Crystal & Space group & System & expt. & Functional & Remark & Highest zone-center phonon frequency [cm⁻¹] \\
\hline
alpha-ThSi2-type LaSi$_{2}$ & - & - & - & GGA-PBEsol & without LO-TO splitting & 414 \\
HfPtSi & F-43m & - & - & SevenNet-l3i5 (machine-learned potential) & without LO-TO splitting & 232 \\
L12 Ga$_{3}$Sc & Pm-3m & - & - & GGA-PBE & without LO-TO splitting & 238 \\
PdSr$_{2}$Se$_{3}$ & Immm & - & - & GGA-PBEsol & without LO-TO splitting & 269 \\
C & Fd-3m & - & highest zone-centre phonon = 1332 cm⁻¹ (diamond, single crystal, T2g, Raman) & PET-OMAD-S (machine-learned potential) & without LO-TO splitting & 1272 \\
pyrite-type PtAs$_{2}$ & - & - & - & GGA-PBEsol & without LO-TO splitting & 281 \\
Li2CaSiO4 & I-42m & - & - & GGA-PBEsol & without LO-TO splitting & 869 \\
Mg$_{2}$CaAs$_{2}$ & P-3m1 & (0001) in-plane biaxial strain of +1.5% & - & GGA-PBEsol & without LO-TO splitting & 270 \\
Zn$_{2}$STe & R3m & - & - & PET-OMAD-S (machine-learned potential) & without LO-TO splitting & 296 \\
SnSi2 & I-4m2 & - & - & GGA-PBEsol & without LO-TO splitting & 434 \\
Al$_{2}$Ti & Cmcm & - & - & PET-OMAD-S (machine-learned potential) & without LO-TO splitting & 340 \\
KCl & - & - & highest zone-centre phonon = 145.4 cm⁻¹ & LDA & without LO-TO splitting & 162 \\
rock-salt LaSe & Fm-3m & - & - & PET-OMAD-S (machine-learned potential) & without LO-TO splitting & 161 \\
CdTe & - & (111) in-plane biaxial strain of +0.75% & unstrained CdTe (F-43m): highest zone-centre phonon = 141 cm⁻¹ (Raman scattering) & GGA-PBEsol & without LO-TO splitting & 141 \\
WRu$_{2}$Ta$_{3}$ & P4/mmm & - & - & r²SCAN & without LO-TO splitting & 206 \\
Mo2RhAl5 & P4/mmm & - & - & r²SCAN & without LO-TO splitting & 375 \\